{"compound": "TiAgF₆", "space_group": "P1̄", "method": "r²SCAN", "calculated widest gap in the density of states around EF [eV]": 2.399, "calculated energy separation between the highest filled and lowest empty states [eV]": 0.688}
{"compound": "Hf₂ZrTiS₈", "space_group": "P3m1", "method": "vdW-DF-C09", "calculated widest gap in the density of states around EF [eV]": 0.431, "calculated energy separation between the highest filled and lowest empty states [eV]": 0.431}
{"compound": "K2LiBO3", "space_group": "P1", "method": "PBEsol", "calculated widest gap in the density of states around EF [eV]": 3.809, "calculated energy separation between the highest filled and lowest empty states [eV]": 3.809}
{"compound": "ScAlO₃ perovskite", "system": "carbon on the oxygen site (site 1 of 2), 8.33% C", "method": "r²SCAN", "calculated widest gap in the density of states around EF [eV]": 1.564, "calculated energy separation between the highest filled and lowest empty states [eV]": 0.723}
{"compound": "CuRhF₆", "space_group": "R3̄", "method": "HSE06", "calculated widest gap in the density of states around EF [eV]": 2.738, "calculated energy separation between the highest filled and lowest empty states [eV]": 0.931, "highest spin magnetic moment among all atomic sites [μB]": 1.103}
{"compound": "InWO4F", "space_group": "C2/m", "method": "HSE06", "calculated widest gap in the density of states around EF [eV]": 6.146, "calculated energy separation between the highest filled and lowest empty states [eV]": 6.146}
{"compound": "WMo₂Se₄Te₂", "system": "bismuth on the selenium site (site 2 of 4) in a sheet, 1 in 12", "method": "HSE06", "calculated widest gap in the density of states around EF [eV]": 1.012, "calculated energy separation between the highest filled and lowest empty states [eV]": 0.560, "M_tot per cell [μB]": 1, "highest spin magnetic moment among all atomic sites [μB]": 0.334}
{"compound": "InGa₆P₇", "space_group": "Imm2", "system": "neutral phosphorus vacancy defect (site 4 of 4), 28-atom cell", "method": "HSE06", "calculated widest gap in the density of states around EF [eV]": 1.370, "calculated energy separation between the highest filled and lowest empty states [eV]": 0.000}
{"compound": "KTe₃O₆F", "space_group": "R3̄", "system": "neutral fluorine vacancy defect, 44-atom cell", "method": "DD-r2SCANH", "calculated widest gap in the density of states around EF [eV]": 2.799, "calculated energy separation between the highest filled and lowest empty states [eV]": 1.415, "M_tot per cell [μB]": 1, "highest spin magnetic moment among all atomic sites [μB]": 0.035}
{"compound": "NaTaN2", "space_group": "I-42d", "system": "Si substituting for N, 1 in 16", "method": "DD-RSH-CAM", "remark": "doubtful", "calculated widest gap in the density of states around EF [eV]": 1.699}
{"compound": "InAlO₃", "space_group": "R3c", "system": "germanium on the aluminum site, 1 in 8", "method": "PBEsol", "calculated widest gap in the density of states around EF [eV]": 2.144, "calculated energy separation between the highest filled and lowest empty states [eV]": 0.000}
{"compound": "α-cristobalite GeO₂", "system": "tellurium on the germanium site, 1 in 8", "method": "HSE06", "calculated widest gap in the density of states around EF [eV]": 4.365, "calculated energy separation between the highest filled and lowest empty states [eV]": 4.365, "experimental value": "undoped GeO2 (rutile, P42/mnm): band gap 4.68 eV"}
{"compound": "In₆GaSnP₆", "space_group": "P1", "system": "close pair", "method": "r2SCAN+SOC", "calculated widest gap in the density of states around EF [eV]": 0.465, "calculated energy separation between the highest filled and lowest empty states [eV]": 0.465}
{"compound": "Mg2Al3GaO8", "space_group": "Cm", "system": "neutral O vacancy (site 6 of 6), 56-atom cell", "method": "GW (G0W0 from PBEsol)", "calculated widest gap in the density of states around EF [eV]": 4.350, "calculated energy separation between the highest filled and lowest empty states [eV]": 4.350}
{"compound": "Sr₄GeS₅", "space_group": "I4", "system": "neutral sulfur vacancy defect (6-fold site), 40-atom cell", "method": "r²SCAN", "calculated widest gap in the density of states around EF [eV]": 1.621, "calculated energy separation between the highest filled and lowest empty states [eV]": 1.088}
{"compound": "Cd₂HgS₃", "space_group": "P6₃mc", "system": "antimony on the cadmium site (site 2 of 2), 1 in 12", "method": "LDA", "remark": "doubtful", "calculated widest gap in the density of states around EF [eV]": 0.465}
{"compound": "Cu₂CdGeTe₄", "space_group": "I4̄2m", "system": "lead on the cadmium site, 1 in 5", "method": "r²SCAN", "calculated widest gap in the density of states around EF [eV]": 0.502, "calculated energy separation between the highest filled and lowest empty states [eV]": 0.502}
{"compound": "Ag₂Al₂S₃Se", "space_group": "C2", "method": "optB88-vdW", "calculated widest gap in the density of states around EF [eV]": 2.001, "calculated energy separation between the highest filled and lowest empty states [eV]": 2.001}
{"compound": "MgScAlO₄", "space_group": "Imma", "system": "neutral fluorine interstitial, 28-atom cell", "method": "HSE06+SOC", "calculated widest gap in the density of states around EF [eV]": 3.338, "calculated energy separation between the highest filled and lowest empty states [eV]": 3.338, "M_tot per cell [μB]": 1, "highest spin magnetic moment among all atomic sites [μB]": 0.459, "maximum absolute local orbital moment [μB]": 0.001}
{"compound": "gamma-Mg₂SiO₄", "system": "tellurium on the silicon site, 1 in 8", "method": "RS-DDH", "calculated widest gap in the density of states around EF [eV]": 5.569, "calculated energy separation between the highest filled and lowest empty states [eV]": 5.569, "experimental value": "undoped Mg2SiO4 (forsterite, Pnma): band gap 7.8 eV"}
{"compound": "Ca3MgO4", "space_group": "Pmmm", "system": "Li substituting for Mg, 1 in 4", "method": "BLYP+U", "calculated widest gap in the density of states around EF [eV]": 4.183, "calculated energy separation between the highest filled and lowest empty states [eV]": 0.000}
{"compound": "m-HfO₂", "system": "bromine on the oxygen site (3-fold site), 1 in 16", "method": "r²SCAN", "calculated widest gap in the density of states around EF [eV]": 3.267, "calculated energy separation between the highest filled and lowest empty states [eV]": 0.519, "experimental value": "undoped HfO2 (P21/c): band gap 5.9 eV"}
{"compound": "In₇GaSe₆S₂", "space_group": "P1", "method": "PBEsol+D3(BJ)", "calculated widest gap in the density of states around EF [eV]": 0.414, "calculated energy separation between the highest filled and lowest empty states [eV]": 0.414}
{"compound": "Ga₂Al₄As₃Sb₃", "space_group": "Pm", "system": "neutral aluminum antisite on the arsenic site (site 1 of 3), 24-atom cell", "method": "r²SCAN", "calculated widest gap in the density of states around EF [eV]": 0.433, "calculated energy separation between the highest filled and lowest empty states [eV]": 0.000}